Calculated properties

K4SnTe4 [P-421c]; DFT-PBE; calculated direct gap E_g^dir: 1.28 eV
TaNa5O5 [C2/c, monoclinic]; r²SCAN+rVV10; E_f: -2.23 eV atom⁻¹
ordered Sr0.5Ca0.5MgSi [P4mm, tetragonal]; DFT-HSE06; calculated direct gap E_g^dir: 0.32 eV
Be3Ru2Fe [P63/mmc, hexagonal]; DFT-r2SCAN; K_0: 205 GPa
YbTaO4 [C2/c]; DFT-r2SCAN; volume: 11.9 A^3/atom [experiment: volume 11.89 Å³/atom (diffraction)]
Na2CaH4 [Cmmm], gap: G0W0, wavelength: 589, thickness: 500; r²SCAN with independent particles and G0W0's gap, where absorption reaches 1 per μm (remark: by direct transitions alone, 1.18 eV above the indirect gap); photon energy at α = 1 × 10⁴ cm⁻¹: 4.98 eV
AlTa2C MAX phase [P63/mmc, hexagonal], no spin; DFT-r2SCAN; E_f: -0.59 eV atom⁻¹
Fe3Na9S8 [Cm, monoclinic]; DFT-r2SCAN; calculated density: 2.33 g cm⁻³; E_hull (compound itself excluded from the hull): 45 meV/atom; cohesive energy E_c: 3.43 eV atom⁻¹
MgTeO3 [Pnma, orthorhombic]; DFT-PBE; calculated direct gap E_g^dir: 3.40 eV
HgPdRhSr [R3m, rhombohedral]; DFT-r2SCAN; volume: 20.7 A^3/atom
C4H8S2Br2 [C2]; r²SCAN+D4; magnetic moment per atom: 0.00 Bohr magnetons per atom
CoLiKS2 [P21/c, monoclinic], element: Co; r²SCAN+U+V; average linear-response Hubbard U (r2SCAN): 5.50 eV; average metal–ligand intersite Hubbard V from linear response (r2SCAN): 0.26 eV
2H-NbS2 [P63/mmc, hexagonal]; r²SCAN+rVV10; current spin polarization along the optimal direction: 0.0 %; max. AM spin splitting: 0.00 eV; mean altermagnetic spin-splitting energy ⟨ΔE⟩: 0.000 eV
BeK2H4 [P-3m1, trigonal]; DFT-PBE; E_f: -0.26 eV atom⁻¹
Mn4RbS4Cl [Cmmm, orthorhombic]; DFT-PBE; maximum local magnetic moment: 3.24 μB; magnetization: 0.00 T; energy by which FM order is favored over the best competing order: -214 meV per magnetic atom
MnLiAs [Fddd, orthorhombic]; DFT-r2SCAN; volume: 18.0 A^3/atom [experiment: MnLiAs (P4/nmm): volume 18.72 Å³/atom (diffraction)]